DFT results

[PBEsol] GeTi3O8 (R3m, No. 160): cell volume per atom = 23.4 Å³ per atom
[GFN1-xTB (tight binding)] luzonite-type In0.25Ga0.75P: cell volume per atom = 23.1 Å³ per atom
[PBEsol] K2BiSbF12 (Cmmm, No. 65): cell volume per atom = 17.3 Å³ per atom
[r2SCAN] PdPtS2 (I4122, No. 98): cell volume per atom = 18.8 Å³ per atom
[MACE-MPA-0 (machine-learned potential)] normal spinel Zn2SnO4: cell volume per atom = 12.0 Å³ per atom
[SevenNet-l3i5 (machine-learned potential)] Y2ScInN4 (R-3m): cell volume per atom = 13.5 Å³ per atom
[LDA] GaAs: cell volume per atom = 22.5 Å³ per atom [experiment: volume 22.59 Å³/atom (diffraction)]
[PET-OMat-S (machine-learned potential)] Ag2P2Te3S3 (Cm): cell volume per atom = 26.7 Å³ per atom
[optB88-vdW] TiSSe (P63mc, No. 186): cell volume per atom = 21.6 Å³ per atom
[PBE] RuO2 (P42/mnm): cell volume per atom = 10.6 Å³ per atom [experiment: volume 10.46 Å³/atom (diffraction)]
[PBEsol] Ca2SbCl (P3m1, No. 156): cell volume per atom = 33.1 Å³ per atom
[PBEsol] MgZnSe2 (P3m1): cell volume per atom = 24.3 Å³ per atom
[PET-OMAD-S+D3(BJ) (machine-learned potential)] Sn2PtS2Se4 (Cm, No. 8): cell volume per atom = 21.0 Å³ per atom
[PBEsol] CuGaW2O8 (C2/c, No. 15): cell volume per atom = 10.7 Å³ per atom
[PBE] SrPbHfTiO6 (I-4, No. 82): cell volume per atom = 13.2 Å³ per atom
[PET-OMat-S (machine-learned potential)] K2Pb3P (R-3m) (remark: doubtful: it relaxed to a cell whose proportions differ from the given one's by over 8%): cell volume per atom = 33.1 Å³ per atom
[PBE+D3(BJ)] GeSSe (P3m1, No. 156): cell volume per atom = 20.7 Å³ per atom
[r2SCAN] L10 PdPt: cell volume per atom = 15.1 Å³ per atom
[PBEsol] In4GaPAs4 (Imm2): cell volume per atom = 26.5 Å³ per atom
[PBEsol] B1 PbS: cell volume per atom = 25.7 Å³ per atom [experiment: volume 25.91 Å³/atom (150 K, diffraction)]
[MEAM (force field)] CoFe (P-6m2, No. 187): cell volume per atom = 11.4 Å³ per atom [experiment: CoFe (Pm-3m): volume 11.66 Å³/atom (diffraction)]
[PBE] cubic SrSi2: cell volume per atom = 23.5 Å³ per atom [experiment: volume 23.26 Å³/atom (diffraction)]
[PBEsol] MgGa2O4 (R3m, No. 160): cell volume per atom = 10.3 Å³ per atom
[PET-MAD-S 1.6 (machine-learned potential)] In2C3N6 (R-3c): cell volume per atom = 13.9 Å³ per atom